Simulation summary

A nanosheet of rhombohedral WS2 (N = 3 layers) was studied in HSE06+D3(BJ) (remark: doubtful), where its electron affinity (EA) equals 3.88 eV. Within MACE-MPA-0 (machine-learned potential), Cr2Mn in P-3m1 is found to have a ΔHf of 0.02 eV/atom. Within rVV10, a nanosheet of VSe2 in P-6m2, #187 (N = 2 layers) is found to have an E_vac − EF of 5.46 eV. Experimentally, VSe2 (P-3m1) has a work function of 5 eV (film, 1 layer, 300 K, synchrotron photoemission). Within DFT-r2SCAN, Ca3Pt6PdB2 in C2/m, #12 is found to have an a-axis lattice constant of 9.519 Å, a unit cell dimension b of 5.493 Å and a unit-cell parameter c of 8.216 Å. A Ga dopant on a Zn site in Sc2ZnO4 spinel (sublattice concentration 1/4) was studied in DFT-HSE06, where its computed largest spacing between adjacent energy levels near the Fermi level equals 4.411 eV and its computed energy of the lowest unoccupied state relative to the highest occupied state equals 0.000 eV. Within DFT-PBEsol, a (111)-oriented surface of Y6In2C in Fm-3m, #225 (16.8-Å-thick slab) is found to have an E_vac − EF of 3.60 eV. Neutral antisite Se on the S sublattice (next to 4 Cd) in Cd3Zn3S2Se4 in P3m1, #156 (periodic cell with 48 atoms) was studied in DFT-HSE06, where its average nearest-neighbor outward relaxation at the defect site equals 0.079 Å and its maximum atomic displacement in the host lattice equals 0.133 Å. Sr3SnGe2F18 in R32 was studied in LAK (remark: doubtful: it includes the strain energy of another functional's geometry), where its ΔHf equals -3.40 eV/atom. A nanosheet of ordered GaTe0.5Se0.5 in C2/m, #12 (N = 2 layers) was studied in r2SCAN+D3(BJ), where its ionization energy equals 5.38 eV. Within DFT (LDA), a (100)-oriented surface of ordered Mg0.5Zn0.5Se in Pmn21, #31 (4.1-Å-thick slab) (remark: doubtful: it includes the strain energy of another functional's geometry) is found to have a surface energy per unit area of 0.45 J/m^2. Within SCAN+rVV10, Cd substituting for Nb in LiNbO2 in P63/mmc (1 in 8) (remark: doubtful: it includes the strain energy of another functional's geometry) is found to have an energy of substitution of 6.34 eV. Within DFT-HSE06, a neutral S vacancy defect in ordered MgS0.25Te0.75 in Pmm2, #25 (pure-element reservoirs, 32-atom supercell) (remark: doubtful: it includes the strain energy of another functional's geometry) is found to have a ΔEf of 4.49 eV. A (110)-oriented surface of CaPtAl4 in Cmcm, #63 (8.1-Å-thick slab) was studied in DFT-r2SCAN, where its surface energy per unit area equals 1.31 J/m^2. A (100)-oriented surface of Tb2BiO2 in I4/mmm, #139 (5.8-Å-thick slab) was studied in DFT-HSE06 (remark: doubtful: this k-mesh is coarse for a metal), where its E_vac − EF equals 3.00 eV. KHgTlTe in F-43m, #216 was studied in DFT-r2SCAN, where its a-axis lattice constant equals 8.174 Å. Within HISS, a (100)-oriented surface of Cd2Zn3SSe4 in C2, #5 (13.7-Å-thick slab) is found to have a computed energy gap of 2.13 eV.